Calculated properties

| formula | space group | experiment | method | remark | formation energy [eV/atom] |
|---|---|---|---|---|---|
| beta-magnesium silver antimonide | P4/nmm, #129 | - | PET-MAD-S 1.6 (machine-learned potential) | - | -0.25 |
| orthorhombic La2Rh4Zn5In | Cmmm, #65 | - | HSE06 | - | -0.64 |
| rhombohedral ordered Sc0.5In0.5N | R3m, #160 | - | rSCAN | doubtful: it includes the strain energy of another functional's geometry | -1.00 |
| NaBaHgAs | F-43m | - | LDA | doubtful: it includes the strain energy of another functional's geometry | -0.64 |
| rhombohedral V3C2 | R-3c, #167 | - | PBEsol | - | -0.57 |
| orthorhombic TiV2O4 | Imma, #74 | - | PBEsol | - | -2.38 |
| tetragonal MgCu2O4 | I4_1/a, #88 | - | AM05 | - | -1.09 |
| cubic ordered NaBr0.75Cl0.25 | Pm-3m, #221 | - | PBEsol | - | -1.72 |
| InGa4As3NSb | Cm | - | HSE06 | doubtful: it includes the strain energy of another functional's geometry | -0.26 |
| orthorhombic CrRe3Fe2Al2 | Fmmm, #69 | - | PBEsol | - | -0.02 |
| tetragonal SrBaSi | P4_2/mmc, #131 | - | HSE06 | doubtful: it includes the strain energy of another functional's geometry | -0.35 |
| cubic ScMoFe4 | F-43m, #216 | - | r2SCAN+rVV10 | doubtful: it includes the strain energy of another functional's geometry | 0.06 |
| rhombohedral TaNbMo3 | R3m, #160 | - | LAK | - | -0.15 |
| rhombohedral Zr3Te2Se | R32, #155 | - | r²SCAN | - | -1.17 |
| Zr3Mg | Pmmm | - | r²SCAN | - | 0.04 |
| tetragonal Sc2PdRh | P4/mmm, #123 | - | r²SCAN | - | -1.00 |
| SrPbO3 | C2/m | SrPbO3 (Pnma): formation enthalpy -949.4 kJ/mol (powder, 298.15 K, isoperibol solution calorimetry in 6M HCl) | PBEsol | - | -1.74 |
| trigonal HgCd2Zn3Te6 | P3m1, #156 | - | HSE06 | - | -0.54 |
| orthorhombic K2CuI | Cmcm, #63 | - | HSE06 | - | -0.65 |
| Al3Ni2 | Cmmm | Al3Ni2 (P-3m1): formation enthalpy -282.42 kJ/mol (298 K) | TM | doubtful: it includes the strain energy of another functional's geometry | -0.49 |
| tetragonal VCr2 | I4/mmm, #139 | - | BLYP | - | -0.07 |
| Mg2CdHgTe4 | Pm | - | HSE06 | - | -0.67 |
| tetragonal TiRu2Al3 | P4/mmm, #123 | - | PBEsol | - | -0.56 |
| tetragonal Li2BaS2 | I4/mmm, #139 | - | PET-OMat-S (machine-learned potential) | - | -1.62 |